MgCdSe<sub>2</sub> (I-42d, No. 122) by a hybrid's calculation of manganese's light (HSE06 ΔSCF on r²SCAN+U's structure, scaled to measurement) → Mn²⁺ emission energy 2.197 eV
MgZn<sub>4</sub>Se<sub>5</sub> (I-4, No. 82) by a hybrid's calculation of manganese's light (HSE06 ΔSCF on r²SCAN+U's structure, scaled to measurement) → Mn²⁺ emission energy 2.18 eV